{"formula": "Sr2ZrSnO6", "sg": "Fm-3m", "xc": "PBEsol", "remark": "without LO-TO splitting", "highest zone-center phonon frequency [cm⁻¹]": 828}
{"formula": "ordered W0.5Mo0.5Se2", "sg": "#59", "xc": "GFN1-xTB (tight binding)", "remark": "without LO-TO splitting", "highest zone-center phonon frequency [cm⁻¹]": 305}
{"formula": "TaCu", "sg": "#65", "case": "lattice fixed to that of TaAg", "xc": "PET-OMat-S (machine-learned potential)", "remark": "without LO-TO splitting", "highest zone-center phonon frequency [cm⁻¹]": 109}
{"formula": "Ti2WCN2", "sg": "#156", "xc": "PET-OMAD-S (machine-learned potential)", "remark": "without LO-TO splitting", "highest zone-center phonon frequency [cm⁻¹]": 683}
{"formula": "BeCaO2", "sg": "I-42d", "xc": "MACE-MPA-0 (machine-learned potential)", "remark": "without LO-TO splitting", "highest zone-center phonon frequency [cm⁻¹]": 680}
{"formula": "SnHfO4", "sg": "#65", "xc": "PBEsol", "remark": "without LO-TO splitting", "highest zone-center phonon frequency [cm⁻¹]": 762}
{"formula": "SrBeS4", "sg": "#14", "xc": "PET-MAD-S 1.6 (machine-learned potential)", "remark": "doubtful: it relaxed to a cell whose proportions differ from the given one's by over 8%; without LO-TO splitting", "highest zone-center phonon frequency [cm⁻¹]": 484}
{"formula": "GeSi2", "sg": "C2/m", "case": "+3.6% uniaxial strain along [100]", "xc": "GFN1-xTB (tight binding)", "remark": "without LO-TO splitting", "highest zone-center phonon frequency [cm⁻¹]": 424}
{"formula": "HfSi4Ge5", "sg": "#119", "xc": "r2SCAN", "remark": "without LO-TO splitting", "highest zone-center phonon frequency [cm⁻¹]": 396}
{"formula": "gallium nitride (GaN)", "sg": "#187", "xc": "vdW-DF-C09", "remark": "doubtful: it relaxed to a cell whose proportions differ from the given one's by over 8%; without LO-TO splitting", "highest zone-center phonon frequency [cm⁻¹]": 718, "measured": "GaN (F-43m): highest zone-centre phonon = 552 cm⁻¹"}
{"formula": "CuPt-ordered In0.5Ga0.5As", "sg": "#160", "case": "ε_biax = +4.5% in the (0001) plane, all other strains zero", "xc": "PET-OMat-S (machine-learned potential)", "remark": "without LO-TO splitting", "highest zone-center phonon frequency [cm⁻¹]": 215}
{"formula": "YScN2", "sg": "#123", "case": "under uniaxial strain of +2% in the [110] direction", "xc": "LDA", "remark": "without LO-TO splitting", "highest zone-center phonon frequency [cm⁻¹]": 540}
{"formula": "RhCuAl4", "sg": "#123", "xc": "MACE-MPA-0 (machine-learned potential)", "remark": "without LO-TO splitting", "highest zone-center phonon frequency [cm⁻¹]": 346}
{"formula": "Co2NiSi6", "sg": "I4/mmm", "xc": "GFN1-xTB (tight binding)", "remark": "without LO-TO splitting", "highest zone-center phonon frequency [cm⁻¹]": 373}
{"formula": "CCr2", "sg": "#164", "xc": "MACE-MPA-0 (machine-learned potential)", "remark": "without LO-TO splitting", "highest zone-center phonon frequency [cm⁻¹]": 645}
{"formula": "Mn3Fe4Co", "sg": "C2/m", "xc": "MEAM (force field)", "remark": "without LO-TO splitting", "highest zone-center phonon frequency [cm⁻¹]": 289}
{"formula": "LiBGeO4", "sg": "#82", "xc": "SevenNet-0 (machine-learned potential)", "remark": "without LO-TO splitting", "highest zone-center phonon frequency [cm⁻¹]": 863}
{"formula": "Ag6PAs", "sg": "P-6m2", "xc": "PET-OMAD-S (machine-learned potential)", "remark": "without LO-TO splitting", "highest zone-center phonon frequency [cm⁻¹]": 239}
{"formula": "PdCoSi4", "sg": "#123", "case": "ε_biax = +2.25% in the (001) plane, all other strains zero", "xc": "PET-OMAD-S (machine-learned potential)", "remark": "without LO-TO splitting", "highest zone-center phonon frequency [cm⁻¹]": 361}
{"formula": "LaIr3Ge2", "sg": "#191", "case": "under uniaxial strain of -1.5% in the [1-100] direction", "xc": "MACE-MPA-0 (machine-learned potential)", "remark": "without LO-TO splitting", "highest zone-center phonon frequency [cm⁻¹]": 232}
{"formula": "Ti3SSe5", "sg": "#156", "xc": "optB88-vdW", "remark": "without LO-TO splitting", "highest zone-center phonon frequency [cm⁻¹]": 343}
{"formula": "YInAlN3", "sg": "#156", "xc": "PBEsol", "remark": "without LO-TO splitting", "highest zone-center phonon frequency [cm⁻¹]": 628}
{"formula": "Al3PN2", "sg": "Cmc21", "xc": "MACE-MPA-0 (machine-learned potential)", "remark": "without LO-TO splitting", "highest zone-center phonon frequency [cm⁻¹]": 625}
{"formula": "Ga3Al2As4Bi", "sg": "#160", "xc": "GFN1-xTB (tight binding)", "remark": "without LO-TO splitting", "highest zone-center phonon frequency [cm⁻¹]": 314}